First-principles data

formula  symmetry  system  method  work function [eV]  experimental value
samarium rhodium silicide SmRh3Si2  P6/mmm, no. 191  (20-21) surface plane  r2SCAN  4.18  -
niobium carbide Nb2C  Pnma, no. 62  (0 0 1) surface plane  r2SCAN+rVV10  3.77  -
copper hafnium nitride CuHf6N4  R-3m, no. 166  (01-18) surface plane  r2SCAN  3.38  -
intermetallic TiZnGa2  P4/mmm, no. 123  (2 1 2) surface plane  r2SCAN+rVV10  4.33  -
intermetallic SrAl12  I4/mmm, no. 139  (3 1 0) surface plane  r2SCAN  3.98  -
niobium nickel silicide Nb4NiSi  P4/mcc, no. 124  (1 0 0) surface plane, spin polarisation off  r2SCAN  4.09  -
intermetallic FeRh6In3  P2_1/m, no. 11  (2 0 -1) surface plane  r2SCAN  4.50  -
intermetallic TmMn6Ga2Sn4  P6/mmm, no. 191  (0001) surface plane  RPBE  4.41  -
titanium zinc antimonide Ti6ZnSb  Pm-3, no. 200  (2 1 1) surface plane  r2SCAN  3.64  -
A15 Mo3Si  Pm-3n  (111) surface  PBEsol  4.23  -
strontium platinum arsenide SrPt2As2  P2_1/c, no. 14  (3 0 2) surface plane  r2SCAN  3.82  -
orthorhombic Ni4B3  -  (3 1 1) surface plane, spin polarisation off  PBEsol  5.09  -
intermetallic Y2Ni15Cu2  R-3m, no. 166  (01-12) surface plane  r2SCAN  4.08  -
alpha-Bi2Pd  C2/m, no. 12  (4 0 -1) surface plane  r2SCAN  4.02  -
BaAg2Ge2  I4/mmm  (112) surface  r2SCAN  3.65  -
niobium selenide Nb3Se2  I4/mmm, no. 139  (0 0 1) surface plane  r2SCAN+rVV10  4.05  -
Ti3PtC  R-3c  (10-14) surface  r2SCAN  2.78  -
lithium rhodium silicide LiRh2Si2  P4/mbm, no. 127  (1 1 1) surface plane  PBEsol  4.43  -
barium gallium germanide Ba2Ga3Ge  Fmmm, no. 69  (0 1 0) surface plane  r2SCAN+rVV10  1.95  -
zirconium gold antimonide Zr2AuSb3  P-4m2, no. 115  (1 1 2) surface plane  r2SCAN  4.42  -
intermetallic Sr2MgCu2  Immm, no. 71  (0 1 1) surface plane  r2SCAN+rVV10  2.44  -
intermetallic LuNiGa2  Cmcm, no. 63  (1 1 2) surface plane, spin polarisation off  r2SCAN  4.12  -
intermetallic SrAl4  I4/mmm, no. 139  (1 1 0) surface plane  r2SCAN+rVV10  3.76  SrAl4 (body-centred tetragonal, I4/mmm): work function = 3.05 eV (film, (001) face, UPS secondary electron cutoff)
intermetallic CaPtZn2  Pnma, no. 62  (1 1 0) surface plane  r2SCAN  3.43  -
Sc6Bi5Te  C2/m  (131) surface  r2SCAN+rVV10  3.91  -
intermetallic MnFe8  I4/mmm, no. 139  (0 0 1) surface plane  r2SCAN  3.79  -
A15 PtMo3  Pm-3n, no. 223  (1 1 1) surface plane  r2SCAN  4.32  -
lanthanum tin oxide LaSnO  Cmcm, no. 63  (1 3 0) surface plane  r2SCAN  2.99  -
hafnium titanium carbide HfTi5C3  C2/m, no. 12  (0 0 1) surface plane  r2SCAN  4.39  -
palladium selenide Pd6Se  Pnma, no. 62  (2 1 0) surface plane  r2SCAN+rVV10  4.92  -
intermetallic Zr2PtAl3  R-3m, no. 166  (21-31) surface plane  r2SCAN  3.91  -
Mn4Co3  I4/mmm  (001) surface  r2SCAN  3.93  -